HSE06@PBE predicts that the (111) surface plane of cubic K<sub>2</sub>PtBr<sub>6</sub> (12.2 Å slab) has a calculated band gap of 2.37 eV. GGA-PBE gives the (110) surface plane of MoGeSi (I4mm) (9.3 Å slab) a work function of 4.24 eV. r²SCAN predicts that the (110) surface of RbNaF2 (P4/mmm) (5.3 Å film) has a mean distance to the nearest neighbour of 2.411 Å, a distance between the film's outermost nuclei of 3.134 Å and a shortest distance between two atoms of 2.164 Å. AM05 gives the (001) surface plane of K<sub>2</sub>SnTe<sub>3</sub> (Cmce) (4.4 Å slab) (remark: doubtful: it includes the strain energy of another functional's geometry) a surface energy of 0.18 J/m². GGA-PBEsol gives Sn substituting for Bi (site 1 of 2) in ScBi2AlO6 (R3) (1 in 6) (remark: doubtful) a net spin moment of the cell of 0.125 μB and a largest spin moment on one atom of 0.022 μB. PET-MAD-S 1.6+D3(BJ) (machine-learned potential) predicts that Al<sub>4</sub>P<sub>2</sub>AsSb (Pmm2) has a shear modulus (Hill average) of 39.06 GPa, a Young's modulus (Hill average) of 98.61 GPa, a highest zone-centre vibration of the computed cell of 406.9 cm⁻¹, a Poisson's ratio (Hill average) of 0.262, a Vickers hardness (empirical estimate) of 5.898 GPa and a longitudinal speed of sound in a polycrystal of 6.030 km/s. rigid-ion Morse (force field) gives TiSiO4 (F-43m) an elastic Debye temperature of 520.3 K. GGA-PBEsol predicts that ordered Cs<sub>0.25</sub>Rb<sub>0.75</sub>O (C2) has a bulk modulus of 28 GPa. GGA-PBEsol predicts that VTaC2 (R-3m) has a density of states within about 0.4 eV of the Fermi level of 0.435 states/eV per atom. GGA-PBE predicts that PbSbO2Br (I4mm) has a volume of 20.6 Å³ per atom. GGA-PBEsol predicts that the (11-20) surface plane of BaPbH<sub>6</sub> (R-3m) (3.6 Å slab) has a calculated smallest direct gap of 1.543 eV. r2SCAN+D3(BJ)-ATM gives Hf<sub>3</sub>Zr<sub>4</sub>ON<sub>6</sub> (P1) (widely separated impurity pair) a density of states within about 0.4 eV of the Fermi level of 0.311 states/eV per atom. LDA predicts that Sb<sub>Zr</sub> in ZrSiO<sub>4</sub> (Imm2) (12.5% Sb-doped, at a (110) biaxial strain of -1.5% (ordered structure's axes)) has a net spin moment of the cell of 1 μB and a largest spin moment on one atom of 0.442 μB. GGA-PBEsol predicts that neutral V<sub>Cu</sub> (site 2 of 4) in AgCu<sub>7</sub>O<sub>4</sub> (P2/m) (periodic cell with 24 atoms) has a mean outward shift of the defect site's first shell of neighbours of -0.135 Å and a largest shift of a host atom of 0.161 Å. vdW-DF gives tetragonal PbTiO3 (P4mm) a calculated band gap of 2.13 eV. HSE gives the (001) surface of TlI (Fm-3m) (14.2 Å film) a calculated band gap of 3.23 eV. When bulk TlI (Cmcm) is measured, the band gap is 2.8 eV. HSE gives Fe<sub>Ni</sub> in ilmenite NiTiO<sub>3</sub> (dopant: Fe, 25%) (remark: not the ground state; doubtful) a calculated widest gap near the Fermi level of 1.981 eV. HSE06@PBE gives the (111) surface plane of α-CaF<sub>2</sub> (12.7 Å slab) an electron affinity of 1.19 eV. PET-MAD-S 1.6 (machine-learned potential) gives Ag<sub>2</sub>S (Cmcm) a volume of 20.3 Å³ per atom. In experiments on Ag2S (P21/c), the volume is 18.90 Å³/atom (diffraction). PBEsol+D3 gives a sheet of PbSiCS (R3m) (1 layer) (remark: doubtful) an electron affinity of 3.73 eV. HSE06+D3(BJ)-ATM gives a sheet of beta-InSe (P63/mmc) (3 layers) a calculated band gap of 1.57 eV. In the lab, InSe (P63/mmc) shows a band gap of 1.34 eV (as the energy of the lowest free exciton, at 17 K, by optical absorption, on a single crystal). TPSS gives Hf substituting for Ti in TiNi2In (Fm-3m) (12.5% Hf) a density of states within about 0.4 eV of the Fermi level of 0.774 states/eV per atom. GGA-PBE predicts that N substituting for S (site 3 of 7) in CdS (R3m) (4.76% N) (remark: doubtful) has a net spin moment of the cell of 0.333 μB and a largest spin moment on one atom of 0.122 μB. GGA-PBEsol predicts that HfTi2VO8 (Pm) has a mean distance from Ti to its 5 nearest neighbours of 1.901 Å. r²SCAN predicts that neutral Cu<sub>Ni</sub> in NiCuSi (F-43m) (24-atom cell, μ<sub>i</sub> = μ<sub>i</sub>(pure element)) (remark: doubtful: it includes the strain energy of another functional's geometry) has a formation energy of 0.65 eV. HSE06@PBE predicts that the (001) surface of rutile ZnF2 (P42/mnm) (4.7 Å film) has a calculated smallest direct gap of 6.366 eV. In the lab, bulk ZnF2 (P42/mnm) shows a band gap of 7.0 eV. GGA-PBE predicts that a neutral In vacancy (site 2 of 2) in In2GaAl3N6 (P3m1) (36-atom cell) has a net spin moment of the cell of 3.002 μB and a largest spin moment on one atom of 0.498 μB. PET-OMAD-S (machine-learned potential) gives GeSi<sub>5</sub> (C2/m) an elastic Debye temperature of 496.1 K. LDA predicts that neutral V<sub>Ge</sub> (site 5 of 7) in ordered Si<sub>0.125</sub>Ge<sub>0.875</sub> (Cm) (periodic cell with 32 atoms) has a density of states within about 0.4 eV of the Fermi level of 0.154 states/eV per atom. LDA gives the (110) surface of B2 PtAl (Pm-3m) (13.0 Å film) a density of states within about 0.2 eV of the Fermi level of 0.347 states/eV per atom. GGA-PBE predicts that the (110) surface plane of ordered W<sub>0.5</sub>Mo<sub>0.5</sub>Si<sub>2</sub> (P4/mmm) (9.0 Å slab) has a work function of 4.27 eV. PET-OMat-S+D3(BJ) (machine-learned potential) gives the (111) surface of K2PdCl6 (Fm-3m) (23.0 Å film) a surface energy of 0.18 J/m².